Computed values

[WC] zinc-blende ZnS, uniaxial [110] strain of +0.5%: volume per atom = 19.6 Å^3/atom [expt.: unstrained ZnS (F-43m): volume 19.09 Å³/atom (diffraction)]
[GGA-PBEsol] Mg2CdFeO4 (P4/mmm, #123): volume per atom = 11.6 Å^3/atom
[MACE-MPA-0 (machine-learned potential)] Ga2Al2N2AsP (P2, #3), +1.5% isotropic strain within the (001) plane (remark: doubtful: it relaxed to a cell whose proportions differ from the given one's by over 8%): volume per atom = 16.0 Å^3/atom
[DFT-LDA] MgHgPBr (R3m): volume per atom = 27.0 Å^3/atom
[GGA-PBEsol] Mg5ZnS5Se (P2, #3): volume per atom = 22.5 Å^3/atom
[PET-OMat-S (machine-learned potential)] Sc3GaO6 (R3, #146), external pressure of 8 GPa: volume per atom = 11.0 Å^3/atom
[PET-OMAD-S (machine-learned potential)] hexagonal Mg2Ni, -1.2% isotropic strain within the (10-10) plane: volume per atom = 16.4 Å^3/atom [expt.: unstrained Mg2Ni (P6222): volume 17.25 Å³/atom (diffraction)]
[GGA-PBEsol] MgSiO3 (C2/m): volume per atom = 9.2 Å^3/atom [expt.: MgSiO3 (Pbca): volume 10.42 Å³/atom (diffraction)]
[PET-MAD-S 1.6 (machine-learned potential)] In2TeS (Fmmm), at 1 GPa: volume per atom = 28.6 Å^3/atom
[r²SCAN] Ru2Nb3N5 (R-3m, #166): volume per atom = 10.3 Å^3/atom
[rigid-ion Morse (force field)] magnesium aluminate (Imma, #74): volume per atom = 9.1 Å^3/atom [expt.: MgAl2O4 (Fd-3m): volume 9.42 Å³/atom (diffraction)]
[r²SCAN] SiGe3O8 (C2, #5), uniaxial [010] strain of -2%: volume per atom = 14.3 Å^3/atom
[WC] hafnia (Pca21, #29): volume per atom = 11.0 Å^3/atom [expt.: HfO2 (P21/c): volume 11.53 Å³/atom (diffraction)]
[MACE-MPA-0 (machine-learned potential)] CdI2-type palladium ditelluride, -2% isotropic strain within the (0001) plane: volume per atom = 25.0 Å^3/atom [expt.: unstrained PdTe2 (P-3m1): volume 23.90 Å³/atom (113 K, diffraction)]
[GGA-PBE] Y2CoSi2 (C2/m): volume per atom = 18.9 Å^3/atom
[r2SCAN+rVV10] Rb2NiTe2 (Immm): volume per atom = 33.1 Å^3/atom
[PET-OMat-S (machine-learned potential)] CoVSi4 (R-3m): volume per atom = 14.0 Å^3/atom
[GGA-PBE] In2PAs (P-4m2, #115), external pressure of 1 GPa: volume per atom = 27.7 Å^3/atom
[PET-OMat-S (machine-learned potential)] FeCoB2 (P21/m), -1.6% biaxial strain in the (001) plane: volume per atom = 7.7 Å^3/atom
[DFT-LDA] Cs3AgO (P63/mmc, #194), -2% isotropic strain within the (10-10) plane: volume per atom = 34.2 Å^3/atom
[r²SCAN] RhCoAl2 (P4/mmm): volume per atom = 12.3 Å^3/atom
[PW91] chalcopyrite copper aluminum disulfide: volume per atom = 18.8 Å^3/atom [expt.: volume 18.57 Å³/atom (diffraction)]
[GGA-PBE] wurtzite gallium nitride (P63mc, #186), +0.8% isotropic strain within the (10-10) plane: volume per atom = 11.9 Å^3/atom [expt.: unstrained GaN (P63mc): volume 11.52 Å³/atom (diffraction)]
[CHGNet 0.3.0 (machine-learned potential)] Ta3S2 (Aem2, #39), +3% isotropic strain within the (100) plane: volume per atom = 19.0 Å^3/atom [expt.: unstrained Ta3S2 (Aem2): volume 18.05 Å³/atom (diffraction)]